Formula  Symmetry  System  Method  Volume per atom [Å3/atom]  experiment
BaSrRu2O6  Amm2  -  LDA  12.2  -
NbSnS₄  P2/m  -  PBE+D3(BJ)  21.1  -
Mg₅SnO₆  Cmmm  P = 5 GPa  SevenNet-0 (machine-learned potential)  10.8  -
w-BN  -  uniaxial [0001] strain of +0.5%  PBE  6.0  unstrained BN (F-43m): volume 5.91 Å³/atom (diffraction)
Ti2SeS  Imm2  +0.75% biaxial strain in the (100) plane  GFN1-xTB (tight binding)  16.9  -
Ni₂WSb  Fm-3m  -  PET-OMat-S (machine-learned potential)  14.5  -
Ag₉InSnBi  Amm2  uniaxial [100] strain of +1.5%  MACE-MPA-0 (machine-learned potential)  20.1  -
SrScB4C4  P4/m  -3% uniaxial strain along [110]  PET-OMat-S (machine-learned potential)  10.4  -